Calculated properties

compound, symmetry, system, theory, volume per atom [Å3/atom], measured
La3Al4Ge2, C2/m, -, HSEsol, 23.5, -
In3BP4, "Imm2, orthorhombic", +1.2% biaxial strain in the (001) plane, PET-MAD-S 1.6 (machine-learned potential), 23.0, -
Sc2As2Se3Te3, "Pm, monoclinic", at 4 GPa, OFR2, 23.5, -
CoPt2Cu2Al, Fmm2, at 6 GPa, GGA-PBEsol, 12.9, -
NiGdO2, "P4/mmm, tetragonal", -, r²SCAN, 11.9, -
BeZn3Se4, P-43m, +3% uniaxial strain along [001], GGA-PBEsol, 21.1, -
SnSb2Te4, "R-3m, rhombohedral", at 4.5 GPa, r2SCAN+rVV10, 29.7, SnSb2Te4 (R-3m) at ambient pressure: volume 31.94 Å³/atom (diffraction)
MoTiN2, "R-3m, rhombohedral", -, MACE-MPA-0 (machine-learned potential), 9.9, -
In2AsPS6, Imm2, -, GGA-PBEsol, 23.3, -
silicon dioxide, "I41/amd, tetragonal", +1% uniaxial strain along [100], r²SCAN, 20.0, unstrained SiO2 (P3221): volume 13.03 Å³/atom (diffraction)
Pd4Ni4PtFeCo2, "P1, triclinic", -, GGA-PBEsol, 12.5, -
Cu9Ca2Sr, "R-3m, rhombohedral", -, MACE-MPA-0 (machine-learned potential), 17.0, -
BaAg2Pd, Cmcm, -0.8% biaxial strain in the (100) plane, GGA-PBEsol, 23.5, -
Zr2N2Te, "Immm, orthorhombic", +3% biaxial strain in the (001) plane, r²SCAN, 20.4, -
Ni3PtSiGe, "P-6m2, hexagonal", -, GGA-PBEsol, 12.3, -
monoclinic Y2O3, C2/m, at 10 GPa, r²SCAN, 13.0, "Y2O3 (Ia-3) at ambient pressure: volume 14.90 Å³/atom (295 K, diffraction)"